Computed values

At the HSE06@PBE level, double perovskite Ba2ZnMoO6 (biaxially strained by -1.5% in the (001) plane) shows a calculated min. direct gap of 4.204 eV.
At the LDA level, Ge [C2/m] (at 1.5 GPa) shows a calculated E_gap of 0.00 eV.
According to SevenNet-0 (machine-learned potential), trigonal AgNiSn2 [No. 164] has a G_Hill of 21.28 GPa, a modulus of elasticity (Hill average) of 58.93 GPa, a c11 of 116.1 GPa, a c12 of 77.34 GPa, a c13 of 70.72 GPa and a c33 of 100.2 GPa.
At the GGA-PBEsol level, cubic ordered HgSe0.75S0.25 [No. 215] (constrained to the Cd4Se3S lattice) shows an average distance from each atom to its closest neighbor of 2.569 Å and a ⟨d⟩ from the Hg site to its 4 NNs of 2.602 Å.
According to GGA-PBE, tetragonal Au2CuIn [No. 123] (+3% biaxial (001) strain at constant perpendicular cell length) has an average distance from each atom to its closest neighbor of 2.933 Å, a shortest bond length from Cu to its first coordination sphere of 2.933 Å and a largest Cu–ligand distance in the first coordination shell of 3.073 Å.
According to MACE-MPA-0+D3(BJ) (machine-learned potential), tetragonal LuBiAl2O6 [No. 123] (at a pressure of 2.5 GPa) (remark: without LO-TO splitting) has an ω_max(Γ) of 805 cm^-1.
At the r²SCAN level, PbSiO3 [Pm-3m] shows a G_Hill of 140.7 GPa, a modulus of elasticity (Hill average) of 352.1 GPa, a c11 of 326.4 GPa, a c12 of 191.0 GPa and a c44 of 228.6 GPa. Experimentally, PbSiO3 (amorphous) has a Young's modulus of 44.08 GPa.
According to PBEsol+U, TaNbSb2O10 [Pm] has a me* of 0.52 mₑ.
According to PET-OMat-S (machine-learned potential), monoclinic ordered Ge0.5Si2.5N4 [No. 6] (biaxially strained by -0.75% in the (001) plane) has a strain energy of 1.669 meV atom⁻¹ and a mean in-plane stress σ∥ (positive = tensile) of -3.277 GPa.
At the GGA-PBE level, orthorhombic FeCoS2 [No. 44] shows a calculated E_gap of 0.00 eV.
According to LDA, rock-salt GeSe [Fm-3m] has a B0 of 68 GPa. In the lab, GeSe (Pnma) shows a bulk modulus of 37.9 GPa.
According to GGA-PBEsol, hexagonal copper(II) selenide (at a pressure of 6 GPa) has a volume of 18.2 Å³ per atom. In the lab, CuSe (P63/mmc) at ambient pressure shows a volume of 19.31 Å³/atom (diffraction).
At the rev-vdW-DF2 level, hexagonal GaTe (gallium telluride) [No. 194] (remark: doubtful) shows a DOS within ~0.2 eV of EF of 0.351 states/eV per atom and an average electron speed at the Fermi level of 7.360 10⁵ m/s.
At the GGA-PBE level, Ag3Cu9Sn4 [Pm] (+1.5% uniaxial strain along [001]) shows a cell length a of 5.746 Å, a b lattice parameter of 4.425 Å, a c of 10.05 Å, a density of 8.906 g/cm³, an average distance from each atom to its closest neighbor of 2.685 Å and a shortest bond length from Sn to its first coordination sphere of 2.701 Å.
At the GGA-PBE level, tetragonal IrCu2Al [No. 123] shows a volume of 13.1 Å³ per atom.
At the GGA-PBEsol level, orthorhombic Zn2Cd4SeTe5 [No. 25] shows a formation enthalpy of -0.40 eV/atom.